Simulation summary

## tetragonal TiPbO₃
PBE results
shear modulus (VRH average): 38.31 GPa
Young's modulus (Voigt–Reuss–Hill average): 95.83 GPa
elastic constant C11: 174.9 GPa
elastic constant C12: 80.93 GPa
elastic constant C13: 47.33 GPa
expt.: Young's modulus = 81 GPa (298 K), C11 = 235 GPa (perovskite, 300 K, Brillouin scattering), C12 = 90 GPa (tetragonal), C13 = 99 GPa (single crystal, Brillouin scattering)

## trigonal SnAlKO₄ in P31c
MACE-MPA-0 (machine-learned potential) results
remark: without LO-TO splitting
highest Γ-point phonon frequency: 902 cm^-1

## Ta2Si4C5 in R-3m, at 4.5 GPa
r2SCAN results
calculated band gap: 0.0 eV

## orthorhombic SiO₂ in Pna2₁, -1.5% (001) biaxial strain
SCAN results
conduction-band effective mass: 0.53 m_0
expt.: SiO2 (amorphous): electron mass = 0.5 m_e (film, tunnelling effective mass, thermally grown thin oxide, Fowler-Nordheim tunnelling)

## cubic InRbCs₂F₆ in Fm3̄m, -1.5% uniaxial strain parallel to [111]
r2SCANh results
calculated band gap: 7.3 eV

## tetragonal In₅P₂As₂Sb in I4̄m2
PET-OMAD-S+D3(BJ) (machine-learned potential) results
remark: without LO-TO splitting
highest Γ-point phonon frequency: 314 cm^-1

## CdZnSeTe in Pmm2
PBE+D3(BJ) results
V/N: 26 Å3/atom

## trigonal ZnMgO₂ in P3m1, +1% (0001) biaxial strain
PET-OMat-S+D3(BJ) (machine-learned potential) results
energy relative to the unstrained structure: 1.298 meV/atom
mean in-plane normal stress in the tension-positive convention: 1.721 GPa